First-principles data

| Compound | Space group | Case | Theory | Remark | Calculated bandgap energy [eV] | expt. |
|---|---|---|---|---|---|---|
| ordered MgS0.5Te0.5 | Fdd2 | - | hybrid DFT (HSE06) | - | 3.35 | - |
| Mg4BeSe3Te2 | Imm2 | - | DFT (PBEsol) | - | 1.82 | - |
| Ga2Au2Pt3 | R-3m | - | HISS | - | 0.00 | - |
| Sc8AsPBi6 | Immm | -1% equibiaxial strain in (100) | DFT (PBEsol) | - | 0.00 | - |
| CdS | R3m | +3% [1-100] uniaxial strain | hybrid DFT (HSE06) | - | 2.12 | unstrained CdS (greenockite, P63mc): band gap = 2.4 eV |
| RaSb2O6 | P-31m | +3% biaxial strain in the (0001) plane, other dimensions held | MGGAC | - | 3.41 | - |
| Ba2NiPtO6 | P3m1 | - | mBEEF | - | 1.28 | - |
| In2B4PSb5 | P3m1 | -0.75% equibiaxial strain in (0001) | r2SCAN+rVV10 | - | 0.00 | - |
| Al5FeHf | P4/mmm | -3.6% equibiaxial strain in (110) | hybrid DFT (HSE06) | - | 0.00 | - |
| In4Cu3Ni5 | P3m1 | - | TM | - | 0.00 | - |
| AlCuAgPt | Pmmm | - | WC | - | 0.00 | - |
| Ca2PdCuP2 | P-6m2 | +2% biaxial strain in the (0001) plane | M06-SX | - | 0.00 | - |
| VNbHf2O8F2 | Cm | at a pressure of 2 GPa | DFT (PBEsol) | - | 3.08 | - |
| ordered Cd0.2Hg0.8Se | I-4 | - | N12 | - | 0.00 | - |
| Sr3PbS4 | P4/mmm | - | hybrid DFT (HSE06) | - | 1.86 | - |
| ZnCoPtTa | F-43m | - | hybrid DFT (HSE06) | not the ground state | 0.00 | - |
| NaBaLaBr6 | P3 | -0.5% biaxial strain in the (0001) plane | hybrid DFT (HSE06) | - | 5.21 | - |
| GeSi5 | C222 | +3% biaxial strain parallel to (001), zero out-of-plane strain | GW (G0W0@HSE06) | - | 0.98 | - |
| L12 Fe3Ga | Pm-3m | - | r2SCAN+SOC | - | 0.00 | - |
| ordered Al0.5Ga0.5Se | Cm | - | HSE06+D3 | - | 2.15 | - |
| NiTaB | Cmcm | at a pressure of 2 GPa | r2SCAN+rVV10 | - | 0.00 | - |
| CuNi3 | Pmm2 | - | PBEsol+DMFT | - | 0.00 | - |
| Cu9MnNb2 | P4/mmm | in the unit cell of Nb2MnPt9 | hybrid DFT (HSE06) | - | 0.00 | - |
| ZrSrF6 | R-3 | - | DFT (PBEsol) | - | 7.08 | - |
| mawsonite (SnFe2Cu6S8) | - | -1.5% equibiaxial strain in (001) | DFT (r2SCAN) | not the ground state | 0.00 | - |
| hashemite (CrBaO4) | - | - | r2SCANh | - | 3.80 | optical gap = 2.63 eV (at an unstated temperature) |
| C18H16N4O2 | P-1 | at a pressure of 2 GPa | DD-RSH-CAM | - | 3.41 | - |
| CuMn7O8 | P4/mmm | in the unit cell of Mg7CuO8 | HISS | - | 0.00 | - |
| Ir3Al | I4/mcm | at 10 GPa | DFT (r2SCAN) | - | 0.00 | - |
| ordered Nb0.5Ta0.5Ir3 | P-6m2 | - | DFT (r2SCAN) | - | 0.00 | - |
| WC | P6_3/mmc | - | BEEF-vdW | - | 0.00 | WC (P-6m2): band gap = 0 eV (a metal, no gap) |
| demicheleite-(Br) (BiSBr) | Pnma | +1.2% biaxial strain in the (010) plane | HSE06@PBE | - | 2.69 | unstrained BiSBr (SbSI type, Pnma): band gap = 1.88 eV |